Simulation summary

DFT-PBEsol predicts that SiC (Imm2) (-1.5% biaxial strain in the (001) plane) has a volume of 11.0 Å³/atom. When unstrained SiC (R3m) is measured, the volume is 10.35 Å³/atom (diffraction).
DFT-r2SCAN gives Cu5Sn (C2, monoclinic) a volume of 13.1 Å³/atom.
GFN1-xTB (tight binding) gives Ge3Si6C (Cm, monoclinic) ([001] axis strained uniaxially by +1.5%) a volume of 20.6 Å³/atom.
r²SCAN+D3(BJ)-ATM gives Nb4S5Se3 (Cm) a volume of 20.9 Å³/atom.